DFT results

| Formula | Space group | System | Functional | Remark | Result | measured |
|---|---|---|---|---|---|---|
| 2H-WSSe | P63mc | - | PBE+D3(BJ) | - | atomic volume 18.6 Å³ per atom | - |
| monoclinic manganese metavanadate | - | -3% isotropic strain within the (010) plane | DFT (PBEsol) | - | theoretical energy gap 0.00 eV | unstrained MnV2O6 (C2/m): band gap 1.31 eV (powder, diffuse reflectance) |
| ferroelectric sodium nitrite | - | -0.8% uniaxial deformation along [010] | CHGNet 0.3.0 (machine-learned potential) | doubtful: it relaxed to a cell whose proportions differ from the given one's by over 8% | E_strained − E_unstrained 0.059 meV atom⁻¹; σ (uniaxial, tension positive) -0.185 GPa | - |
| Mg6ZnS7 (magnesium zinc sulfide) | R-3m | -1.5% uniaxial deformation along [0001] | DFT (PBE) | - | electron band mass 0.41 m_0 | - |
| Sn4C3Ge | R3m | +0.8% isotropic strain within the (0001) plane | rev-vdW-DF2 | - | atomic volume 19.2 Å³ per atom | - |
| In5PAs4 | Cm | -3% isotropic strain within the (001) plane | LAK | - | theoretical energy gap 0.78 eV | - |
| VHf7Si8 | Pmmm | - | r2SCAN meta-GGA | - | mass density 9.354 g/cm^3; average nearest-neighbor distance 2.667 angstrom; unit cell dimension a 3.795 angstrom; unit-cell parameter b 7.557 angstrom; c-axis lattice parameter 9.439 angstrom; ⟨dNN⟩ (V site, 12-fold coordination) 2.841 angstrom | - |
| B20 nickel monosilicide | P213 | - | vdW-DF-C09 | - | density of states N(E) averaged over approximately EF ± 0.2 eV 0.331 states/eV per atom | - |
| InBi2SbSe6 | R3m | - | PBE+D3(BJ) | - | electron band mass 0.20 m_0 | - |
| Sc2InN3 (scandium indium nitride) | I4/mmm | +0.75% uniaxial deformation along [110] | DFT-LDA | - | theoretical direct band gap 0.444 eV | - |
| ZrTi2S6 (zirconium titanium sulfide) | - | 2D slab | vdW-DF-cx | doubtful: the gap is so narrow that the bands may be inverted | electron band mass 0.49 m_0 | - |
| SnSi2Ge3 | I-4m2 | - | revPBE | - | atomic volume 25.0 Å³ per atom | - |
| MgCdCo2O4 | Pm | - | DFT (PBE) | not the ground state | largest on-site spin moment 2.536 μB | - |
| Al5P3As2 | I-4m2 | -2.25% biaxial strain in the (110) plane | AM05 | - | E_strained − E_unstrained 8.492 meV atom⁻¹; mean in-plane normal stress in the tension-positive convention -2.870 GPa | - |
| Ni4CuIn5 | P4/m | - | DFT (PBEsol) | - | atomic volume 15.2 Å³ per atom | - |
| trigonal Te | P3221 | +1.6% uniaxial strain along [11-20] | PBEsol+D3 | - | atomic volume 31.3 Å³ per atom | unstrained Te (P3221): volume 33.77 Å³/atom (diffraction) |
| GaAlIn2SbAs3 | R3m | - | DFT (PBE) | - | enthalpy of formation -0.24 eV per atom | - |
| Hf3TiO8 (hafnium titanium oxide) | C222 | - | DFT (PBEsol) | - | atomic volume 13.2 Å³ per atom | - |
| LaScO3 | P3m1 | - | DFT (PBEsol) | - | atomic volume 13.6 Å³ per atom | LaScO3 (Pnma): volume 13.31 Å³/atom (diffraction) |
| high-temperature clinoenstatite (magnesium metasilicate) | - | +1% strain along the [100] axis, no transverse cell relaxation | DFT (PBE) | - | E_strained − E_unstrained 0.483 meV atom⁻¹; σ (uniaxial, tension positive) 1.799 GPa | - |
| YLuSi2O7 | C2 | +1.6% uniaxial strain along [001], other dimensions held | r2SCAN meta-GGA | - | theoretical direct band gap 5.361 eV | - |
| Sr2ZrSnO6 (strontium zirconium tin oxide) | P4/mmm | - | PW91 | doubtful | direction-averaged hole mass mh (harmonic mean) 1.361 m_0 | - |
| Ga5AlAs6 (gallium aluminum arsenide) | P-4m2 | P = 6 GPa | DFT (PBEsol) | - | atomic volume 21.1 Å³ per atom | - |
| BaAl2RuO6 (barium aluminum ruthenium oxide) | P21/m | - | MACE-MPA-0 (machine-learned potential) | - | lowest optical phonon frequency at Γ (imaginary shown as negative) -29.42 1/cm | - |